Within TM, CaMgCu in No. 107 is found to have a calculated band-gap energy of 0.0 eV.
ordered Sn0.25Si0.75 in No. 164 (external pressure of 6 GPa) was studied in WC, where its calculated band-gap energy equals 0.0 eV.
chalcopyrite MgSiAs2 (-1.5% (001) biaxial strain) was studied in PBEsol, where its calculated band-gap energy equals 1.2 eV. Experiment gives unstrained MgSiAs2 (I-42d) a band gap of 1.83 eV.
Within optB86b-vdW+U, Sc2O3 in No. 71 (cell parameters taken from Ti2O3) is found to have a calculated band-gap energy of 3.1 eV. In experiments on unstrained Sc2O3 (Ia-3), the band gap is 5.9 eV (single crystal).
Within HSE06, MgSe2 in No. 166 is found to have a calculated band-gap energy of 0.8 eV.
CdZn3Se2Te2 in No. 8 (+1.2% (001) biaxial strain) was studied in PBEsol, where its calculated band-gap energy equals 0.5 eV.
Within r2SCAN+D4+SOC, rhombohedral Sb2Te3 in No. 166 (sheared by +3.6% between the [11-20] and [0001] axes) (remark: doubtful: the gap is so narrow that the bands may be crossed or inverted) is found to have a calculated band-gap energy of 0.1 eV. When unstrained Sb2Te3 (rhombohedral, R-3m) is measured, the band gap is 0.3 eV.
Within LC-ωPBE, ferroelectric LiNbO3 is found to have a calculated band-gap energy of 10.5 eV. As measured, it has a band gap of 3.9 eV.